Computed values

| crystal | space group | system | method | remark | result | measured |
|---|---|---|---|---|---|---|
| In2Te2ClBr | Cm | - | HSE06+D3 | - | calculated minimum direct energy gap 2.440 eV; hole effective mass (harmonic mean over directions) 0.978 m₀ | - |
| Mg2Sn2Se3Te | Amm2 | - | r2SCAN+rVV10 | - | formation energy per atom -0.68 eV per atom | - |
| Cd2OSe | P4/nmm | - | LAK | doubtful: it includes the strain energy of another functional's geometry | formation energy per atom -0.96 eV per atom | - |
| HfSnSSe3 | Cm | - | r2SCAN+rVV10 | - | electronic DOS in a window of about ±0.2 eV centered on the Fermi energy 0.142 states/eV per atom | - |
| LaLuBi2 | P4/mmm | - | PET-OMat-S (machine-learned potential) | - | elastic modulus C44 13.46 GPa; Voigt-Reuss-Hill Poisson ratio ν_VRH 0.288; polycrystalline P-wave velocity 2.983 km s⁻¹; vt (polycrystal) 1.628 km s⁻¹; θD^el 167.1 K | - |
| BiOF | R-3m | - | PBEsol | - | bulk modulus 82 GPa | - |
| Ir2AgCu3Al2 | R3m | ε_biax = -1% in the (0001) plane | PBEsol | - | electronic DOS in a window of about ±0.2 eV centered on the Fermi energy 0.444 states/eV per atom; E_strained − E_unstrained 3.541 meV atom⁻¹; direction-averaged in-plane stress σip (positive for tension) -4.050 GPa | - |
| ZrTaAg8 | C2/m | - | PBEsol | - | mean distance between the tantalum site and the 12 closest atoms 2.891 Å | - |
| Hg4SSe2Te | Pmm2 | P = 2 GPa | Stillinger-Weber (force field) | - | volume per atom 27.6 A^3/atom | - |
| Ca4RuO6 | R-3c | -1.6% axial strain in the [0001] direction | PBEsol+DMFT | - | largest persistent d-electron local moment in the paramagnet 1.676 μ_B; largest unscreened (instantaneous) d-shell local moment 2.042 μ_B | - |
| rocksalt CrC | - | ε_biax = -3% in the (001) plane | r²SCAN | doubtful | spin polarization ratio near the Fermi energy 56.98 %; E_strained − E_unstrained 23.79 meV atom⁻¹; direction-averaged in-plane stress σip (positive for tension) -16.07 GPa | - |
| AgMnTiSe4 | Imma | - | MACE-MPA-0 (machine-learned potential) | - | bulk modulus 56 GPa | - |
| KBa2O6I | R-3 | - | PBEsol | - | formation energy per atom -1.92 eV per atom | - |
| VRe | P2_1/m | sheared by +4.5% between the [010] and [100] axes | PET-OMat-S (machine-learned potential) | - | E_strained − E_unstrained 11.41 meV atom⁻¹; shear stress 5.698 GPa | - |
| W | Fd-3m | - | PBEsol | - | volume per atom 16.4 A^3/atom | W (Im-3m): volume 15.85 Å³/atom (298 K, diffraction) |
| ordered Mg0.5Cd0.5Se | Amm2 | ε_biax = +1% in the (100) plane | SOGGA | - | volume per atom 28.2 A^3/atom | - |
| Co2Pt5Ni3 | C2/m | ε_biax = +0.8% in the (001) plane | PET-OMat-S (machine-learned potential) | - | E_strained − E_unstrained 1.627 meV atom⁻¹; direction-averaged in-plane stress σip (positive for tension) 2.431 GPa | - |
| AuAlSe2 | R3m | - | SevenNet-0 (machine-learned potential) | - | formation energy per atom -0.43 eV per atom | - |
| MnBr2 | P4/nbm | - | PBEsol | - | volume per atom 24.5 A^3/atom | - |
| TiBi | P2_13 | in the ZrBi lattice | vdW-DF-cx | - | electronic DOS in a window of about ±0.2 eV centered on the Fermi energy 0.764 states/eV per atom | - |
| Pd5Si | Cmmm | - | PET-MAD-S 1.6 (machine-learned potential) | - | formation energy per atom -0.27 eV per atom | - |
| BeZn3Se4 | P-43m | +3% axial strain in the [001] direction | LDA | - | CBM effective mass 0.12 m₀ | - |
| ordered Ba0.5Sr0.5Ni3 | R-3m | P = 4 GPa | r²SCAN | - | electronic DOS in a window of about ±0.2 eV centered on the Fermi energy 0.808 states/eV per atom | - |
| Pd5PbGe | P4/mmm | - | HSE06 | - | volume per atom 16.5 A^3/atom | - |